First-principles data

1. ordered YTe₀.₅Se₀.₃₇₅S₀.₁₂₅ [#166]: r2SCAN+rVV10 volume 25.9 Å³/atom
2. Sr₂PdCu₃Sn₄ [#115]: r2SCAN volume 22.5 Å³/atom
3. ordered MoTe₀.₅Se₀.₅S [#156]: r2SCAN+rVV10 volume 20.4 Å³/atom
4. BaSnV2O8 [P-3]: r2SCAN volume 15.5 Å³/atom
5. Co₄RhS₈ [#12]: r2SCAN volume 15.4 Å³/atom
6. LaPd₂B₂C [#139]: r2SCAN volume 13.4 Å³/atom
7. La5As4Se [C2/m]: r2SCAN+rVV10 volume 29.2 Å³/atom
8. orthorhombic gersdorffite (NiAsS): r2SCAN volume 15.4 Å³/atom [experimental value: NiAsS (P213): volume 15.28 Å³/atom (diffraction)]
9. SnIrTe₄ [#12]: r2SCAN+rVV10 volume 27.8 Å³/atom
10. ScRhGaAl₄ [#123]: r2SCAN volume 16.7 Å³/atom
11. Sr₂Zn₄GaSn₃ [#115]: r2SCAN volume 23.2 Å³/atom
12. Y₈BTe₃Se₃ [#166]: r2SCAN+rVV10 volume 27.4 Å³/atom
13. Sr₄CaAu₂O₈ [#139]: r2SCAN volume 14.6 Å³/atom
14. ZrPd₆Sn [#123]: r2SCAN volume 16.0 Å³/atom
15. TlAcTeO₆ [#163]: r2SCAN volume 15.6 Å³/atom
16. Ca₄Mg₃ [#191]: r2SCAN volume 33.6 Å³/atom
17. ZrPd₆In₅ [#71]: r2SCAN volume 17.6 Å³/atom
18. SrIr2Ga9 [P6/mmm]: r2SCAN volume 18.7 Å³/atom
19. CoRh₃Zn₂ [#123]: r2SCAN volume 13.2 Å³/atom
20. Hf₃MnPt₁₂ [#123]: r2SCAN volume 15.8 Å³/atom
21. La₄CuZn₃ [#123]: r2SCAN volume 25.9 Å³/atom
22. Rb₂CaSi₄O₁₀ [#2]: r2SCAN volume 16.0 Å³/atom
23. MgPtPuO₆ [#163]: r2SCAN volume 11.9 Å³/atom
24. C₁₇H₁₀Br₂O₄S [#2]: r2SCAN+rVV10 volume 11.5 Å³/atom
25. BaZnBi₂ [#139]: r2SCAN+rVV10 volume 31.6 Å³/atom
26. Pr₃Si₂O₇Cl₃ [#4]: r2SCAN volume 16.1 Å³/atom [experimental value: volume 15.72 Å³/atom (diffraction)]
27. Na₂V(CO₃)(PO₄) [#4]: r2SCAN+U volume 12.3 Å³/atom
28. Mg₂Ni₃IrSi₄ [#115]: r2SCAN volume 14.0 Å³/atom
29. PdCr₂Te₄ [#227]: r2SCAN+rVV10 volume 25.3 Å³/atom
30. Mg₂Au₃Sn [#123]: r2SCAN volume 18.8 Å³/atom
31. SrIrPd2Ga4 [R-3m]: r2SCAN volume 18.5 Å³/atom
32. HfMo [#74]: r2SCAN volume 18.4 Å³/atom